DFT results

| crystal | symmetry | system | functional | remark | mean atomic volume [Å³/atom] | measured |
|---|---|---|---|---|---|---|
| AgLiAl$_{2}$Te$_{4}$ | #82 | - | AM05 | - | 30 | - |
| R-phase NiTi | #147 | (0001)-plane biaxial strain: +2% | MEAM (force field) | doubtful | 14 | unstrained NiTi (P-3): volume 13.66 Å³/atom (diffraction) |
| 1T-HfS2 | P-3m1 | -2% uniaxial strain along [0001] | CHGNet 0.3.0+D3(BJ) (machine-learned potential) | - | 22 | - |
| cooperite (PtS) | - | (001)-plane biaxial strain: -1.5% | DFT (r2SCAN) | - | 18 | unstrained PtS (P42/mmc): volume 18.36 Å³/atom (diffraction) |
| Pt$_{6}$AgAuZn$_{4}$ | #139 | - | DFT-PBEsol | - | 15 | - |
| Ge$_{3}$Si$_{3}$N$_{8}$ | #146 | - | hybrid DFT (HSE06) | - | 10 | - |
| Pt$_{5}$Ag$_{4}$ | #139 | - | PET-OMat-S (machine-learned potential) | - | 16 | - |
| Na$_{2}$Ba$_{2}$UO$_{2}$S$_{4}$ | #2 | +3.6% strain applied along the [001] axis | DFT-PBEsol | - | 23 | unstrained Na2Ba2UO2S4 (P-1): volume 22.92 Å³/atom (100 K, diffraction) |
| SmIrAl6 | P4/mmm | - | DFT-PBEsol | not the ground state | 19 | - |
| NaCl-type GaTe | - | - | OFR2 | - | 24 | GaTe (C2/m): volume 29.94 Å³/atom (diffraction) |
| WTi$_{2}$Ge$_{2}$Si$_{4}$ | #12 | - | DFT (r2SCAN) | - | 14 | - |
| Cu$_{2}$GeS$_{3}$ | #8 | Cm configuration | DFT-PBEsol | - | 18 | - |
| Ca$_{3}$ZnO | #221 | (110)-plane biaxial strain: -1% | DFT (r2SCAN) | - | 22 | - |
| Mg$_{2}$Sc$_{3}$GaO$_{8}$ | #166 | - | DFT-PBEsol | - | 12 | - |
| chalcopyrite CuBS$_{2}$ | - | (100)-plane biaxial strain: -1.6% | DFT-PBEsol | - | 14 | - |
| CuAlS$_{2}$ | #194 | - | DFT-PBEsol | - | 18 | CuAlS2 (I-42d): volume 18.38 Å³/atom (diffraction) |
| BaCuBiS$_{3}$ | #11 | - | MACE-MPA-0 (machine-learned potential) | - | 26 | - |
| SmScSi | #139 | (100)-plane biaxial strain: +2.4% | DFT-PBEsol | - | 24 | unstrained SmScSi (I4/mmm): volume 23.48 Å³/atom (diffraction) |
| GaAl4As4Sb | Imm2 | -1.5% biaxial strain in the (001) plane | DFT-PBEsol | - | 24 | - |
| PuGa$_{2}$ | #191 | (11-20)-plane biaxial strain: +1.5% | DFT (r2SCAN) | - | 20 | - |
| BaAl2S4 | I422 | - | vdW-DF2 | - | 27 | - |
| In$_{3}$Ag$_{2}$Co$_{2}$Sb$_{3}$ | #156 | -2.4% strain applied along the [1-100] axis | r2SCAN+SOC | - | 21 | - |
| Al3GaN3P | P1 | - | PET-MAD-S 1.6 (machine-learned potential) | - | 13 | - |
| Sb5Se4 | I4/m | - | DFT-PBEsol | - | 26 | - |
| Rh$_{3}$GaGe$_{2}$ | #191 | - | MACE-MPA-0 (machine-learned potential) | - | 17 | - |
| Cd$_{4}$ZnSe$_{3}$STe | #5 | C2 ordering, 40% unlike pairs | DFT (r2SCAN) | - | 28 | - |
| Ba$_{2}$UMnS$_{6}$ | #225 | - | DFT-PBEsol | - | 24 | - |
| Tb$_{6}$FeBi$_{2}$ | #189 | - | DFT-PBEsol | doubtful | 27 | - |
| Y$_{3}$Zn$_{2}$Ga | #164 | (0001)-plane biaxial strain: +2.4% | HSEsol | - | 23 | - |
| SmLa$_{2}$O$_{4}$Cl | #123 | - | hybrid DFT (HSE06) | - | 19 | - |
| C$_{6}$H$_{11}$NO$_{2}$ | #2 | +1.5% strain applied along the [010] axis | r2SCAN+D3(BJ)-ATM | - | 8 | unstrained C6H11NO2 (P-1): volume 8.07 Å³/atom (293 K, diffraction) |
| NbAuIn | #194 | - | PET-MAD-S 1.6 (machine-learned potential) | - | 19 | - |